DFT results

alpha-lithium aluminum hydride (P2₁/c, monoclinic); r2SCANh; calculated band gap: 5.80 eV
tetragonal yttrium platinum borocarbide (YPt₂B₂C) (I4/mmm, tetragonal); r2SCAN; calculated band gap: 0.00 eV; vs experimental value: band gap = 0 eV (LuNi2B2C type, a metal, no gap)
Nb3N (P-6m2); r2SCAN; calculated band gap: 0.00 eV
orthorhombic VRuO₅ (Pmm2, orthorhombic); r2SCAN+rVV10; calculated band gap: 0.17 eV
LaMoN3 (C2/c); DD-RSH-CAM with spin-orbit coupling; calculated band gap: 3.37 eV
triclinic IrNi₃O₅ (P1̄, triclinic); r2SCAN+U; calculated band gap: 0.66 eV
orthorhombic AlGe (Pbca, orthorhombic); r2SCAN; calculated band gap: 0.22 eV
(CH3Cl)2(Cl2) (P-1); HSE06; calculated band gap: 4.33 eV
tetragonal AlY₃H₄ (P4/mmm, tetragonal); HSE06; calculated band gap: 0.00 eV
orthorhombic AlInSe₂S (Cmc2₁, orthorhombic); r2SCAN+rVV10; calculated band gap: 1.73 eV
Zn3TeO6 (R3); HSE06; calculated band gap: 3.25 eV
cubic AlMnLi₂H₆ (Fm3̄m, cubic); r2SCAN; calculated band gap: 0.83 eV
high-temperature WLa₂O₆; HSE06; calculated band gap: 4.41 eV
tetragonal Sn₃Nb₂Zr₃ (I4/m, tetragonal); r2SCAN; calculated band gap: 0.00 eV
orthorhombic Al₂PdBaO₅ (Cmcm, orthorhombic); HSE06; calculated band gap: 4.11 eV
tetragonal Bi₃Ba₄KO (I4/mcm, tetragonal); DD-RSH-CAM with spin-orbit coupling; calculated band gap: 1.29 eV
monoclinic Ni₄VO₇B (P2/m, monoclinic); HSE06; calculated band gap: 1.44 eV
monoclinic C₂NF₃ (P2₁/c, monoclinic); GW (G0W0 from r2SCAN); calculated band gap: 12.74 eV
orthorhombic CuLiPO₃F (Pnma, orthorhombic); HSE06; calculated band gap: 4.35 eV
tetragonal strontium peroxide (SrO₂) (I4/mmm, tetragonal); HSE06; calculated band gap: 4.68 eV
CrTaO4F3 (Cc); HSE06; calculated band gap: 4.01 eV
Cs2Ag2ZnAs2 (C2/m); HSE06; calculated band gap: 2.45 eV
triclinic NiCuF₇ (P1̄, triclinic); HSE06; calculated band gap: 1.87 eV
Zn3Te2Se (Cc); HSE06; calculated band gap: 2.23 eV
CrB-type zirconium monosilicide; r2SCAN; calculated band gap: 0.00 eV; vs experimental value: ZrSi (B27, Pnma): band gap = 0 eV (metallic, no gap)
Y6RhO12 (R-3); HSE06; calculated band gap: 1.41 eV
tetragonal Zn₂OS (I4̄2d, tetragonal); r2SCAN+rVV10; calculated band gap: 1.71 eV; vs experimental value: ZnO0.5S0.5 (alloy): band gap = 2.6 eV (film)
MgAuInS2 (P4mm); r2SCAN+rVV10; calculated band gap: 1.31 eV
monoclinic ordered CuTe₀.₂S₀.₈ (Pm, monoclinic); r2SCAN; calculated band gap: 0.00 eV
chalcopyrite magnesium silicon arsenide (I4̄2d, tetragonal); HSE06; calculated band gap: 1.78 eV; vs experimental value: band gap = 1.83 eV
tetragonal In₃CuAs₂Se₂ (P4̄m2, tetragonal); HSE06 with spin-orbit coupling; calculated band gap: 0.34 eV
Na3HfWO5 (C2/m); r2SCAN+U; calculated band gap: 2.89 eV